| compound | symmetry | case | method | result | experiment |
|---|---|---|---|---|---|
| intermetallic La₄RhAg₂In | R-3m | +1% biaxial strain in the (0001) plane | PBEsol | average DOS within approximately ±0.2 eV of the Fermi level 0.777 states/eV per atom; elastic strain energy 1.727 meV atom⁻¹; mean in-plane stress σ∥ (positive = tensile) 1.030 GPa | - |
| cadmium lead sulfide (Cd₃PbS₄) | Pm-3m | - | LDA | volume per atom 20.7 Å^3/atom | - |
| C₆H₆N₂O₅ | P2₁/c | at 1 GPa | CHGNet 0.3.0+D3(BJ) (machine-learned potential) | volume per atom 9.0 Å^3/atom | C6H6N2O5 (P21/c) at ambient pressure: volume 10.14 Å³/atom (150 K, diffraction) |
| MgNa₂SiS₄ | I-42m | - | r2SCAN | CBM effective mass 0.28 m0 | - |